{"formula": "CoNi4Al3", "sg": "Cmmm, no. 65", "xc": "DFT-r2SCAN", "maximum local moment m_max [μB]": 1.55, "net magnetization [T]": 0.00, "absolute spin polarisation at the Fermi level [%]": 0.00, "energy of the lowest non-ferromagnetic order relative to the ferromagnetic state [meV per magnetic atom]": -69}
{"formula": "Sr6TiSi5O18", "sg": "C2, no. 5", "case": "(10-1)-oriented surface", "xc": "r2SCAN+rVV10", "ionisation potential from a semi-local functional [eV]": 7.22, "χ (semilocal DFT) [eV]": 2.49}
{"formula": "LaW2Si2C", "sg": "P4/mmm", "xc": "DFT-r2SCAN", "shear modulus of elasticity [GPa]": 122, "modulus of elasticity [GPa]": 300}
{"formula": "TiWN3", "sg": "Cmcm, no. 63", "xc": "DFT-PBEsol", "formation enthalpy [eV/atom]": -0.93}
{"formula": "LiGdHg2Cd12S16", "sg": "Cm", "xc": "r2SCAN+rVV10", "remark": "the magnetic order is undecided", "maximum local moment m_max [μB]": 6.95, "net magnetization [T]": 0.10, "energy of the lowest non-ferromagnetic order relative to the ferromagnetic state [meV per magnetic atom]": -1}
{"formula": "SrCu2Al2", "sg": "I4/mmm, no. 139", "case": "elements: metals", "xc": "DFT-r2SCAN", "E_form of the lowest-energy stoichiometric antisite pair [eV]": 0.58}
{"formula": "K3Ta3Si2O13", "sg": "P-62m, no. 189", "case": "(0001)-oriented surface", "xc": "DFT-r2SCAN", "remark": "may be polar", "γ_surf [J m-2]": 1.24}
{"formula": "zinc monoxide", "sg": "Immm, no. 71", "xc": "DFT-r2SCAN", "formation enthalpy [eV/atom]": -1.54, "experiment": "ZnO (zincite, P63mc): formation enthalpy -348 kJ/mol (298 K)"}
{"formula": "Lu4Co7Ga", "sg": "R-3m, no. 166", "xc": "DFT-r2SCAN", "formation enthalpy [eV/atom]": -0.26}
{"formula": "Hf2TiCo2Hg2", "sg": "I4/mmm", "xc": "DFT-r2SCAN", "incompressibility [GPa]": 114}
{"formula": "ordered Mg0.5Cd0.5Te", "sg": "P-4m2, no. 115", "case": "(112)-oriented surface", "xc": "DFT-r2SCAN", "γ_surf [J m-2]": 0.33}
{"formula": "IrSiS", "sg": "P21/c", "xc": "DFT-HSE06", "calculated E_gap [eV]": 1.81}
{"formula": "Ta8Pt2C7", "sg": "P-3m1, no. 164", "case": "(01-16)-oriented surface", "xc": "DFT-PBEsol", "γ_surf [J m-2]": 1.82}
{"formula": "Mn3In2Cl8", "sg": "C2/m, no. 12", "xc": "r2SCAN+rVV10", "density [g/cm3]": 3.21, "decomposition energy (negative if stable) [meV/atom]": 37, "cohesive energy Ec [eV/atom]": 3.45}
{"formula": "NaBeAlTe3", "sg": "Cc", "xc": "r2SCAN+rVV10", "atomic volume [A^3/atom]": 29.5}
{"formula": "TiVO4(OH)", "sg": "P21/c, no. 14", "xc": "r2SCAN+U+rVV10", "incompressibility [GPa]": 70}
{"formula": "HfTaN3", "sg": "R3c", "xc": "DFT-r2SCAN", "formation enthalpy [eV/atom]": -1.51}
{"formula": "La2ZnP4", "sg": "P21, no. 4", "case": "(10-1)-oriented surface", "xc": "DFT-r2SCAN", "γ_surf [J m-2]": 0.74}
{"formula": "NbRhSi", "sg": "Pnma, no. 62", "xc": "revTPSS", "magnetic moment per atom [μB per atom]": 0.00}
{"formula": "Tl2O", "sg": "P63/mmc", "case": "(10-14) surface", "xc": "r2SCAN+rVV10", "γ_surf [J m-2]": 0.41}
{"formula": "TaW2Pd", "sg": "P4/nmm, no. 129", "xc": "DFT-r2SCAN", "atomic volume [A^3/atom]": 16.1}
{"formula": "Y11AgNb3ReO28", "sg": "P1, no. 1", "xc": "DFT-HSE06", "calculated E_gap [eV]": 2.03}
{"formula": "RaGa4O7", "sg": "P63/m", "xc": "DFT-r2SCAN", "incompressibility [GPa]": 149}
{"formula": "CsAcO2", "sg": "P63/mmc, no. 194", "case": "(0001)-oriented surface", "xc": "r2SCAN+rVV10", "γ_surf [J m-2]": 0.49}
{"formula": "magnesium monosulfide", "sg": "P4mm, no. 99", "xc": "DFT-r2SCAN", "atomic volume [A^3/atom]": 18.3, "experiment": "MgS (Fm-3m): volume 17.61 Å³/atom (diffraction)"}
{"formula": "MgTi6C3O6", "sg": "P-31m", "case": "(0001) surface", "xc": "DFT-r2SCAN", "γ_surf [J m-2]": 0.95}
{"formula": "Hf6Ag2Hg4N3", "sg": "C2/m, no. 12", "case": "(001)-oriented surface", "xc": "DFT-r2SCAN", "γ_surf [J m-2]": 1.04}
{"formula": "Cs4Pr6OsI13", "sg": "C2/m, no. 12", "case": "(110)-oriented surface", "xc": "RPBE", "remark": "relaxed again to a b axis 6% longer than its try's", "RPBE adsorption energy of N [eV]": -1.08}
{"formula": "CdIn3GeN5", "sg": "P21, no. 4", "xc": "DFT-HSE06", "calculated E_gap [eV]": 1.16}
{"formula": "Lu2I2Cl", "sg": "C2/m, no. 12", "xc": "DFT-HSE06", "calculated E_gap [eV]": 0.98}
{"formula": "Cs5Ga2Al3Te10", "sg": "I4/mcm", "xc": "r2SCAN+rVV10", "density [g/cm3]": 4.91, "decomposition energy (negative if stable) [meV/atom]": 26, "cohesive energy Ec [eV/atom]": 3.24}
{"formula": "monoclinic argentic oxide", "xc": "DFT-r2SCAN", "atomic volume [A^3/atom]": 13.5, "experiment": "volume 13.25 Å³/atom (diffraction)"}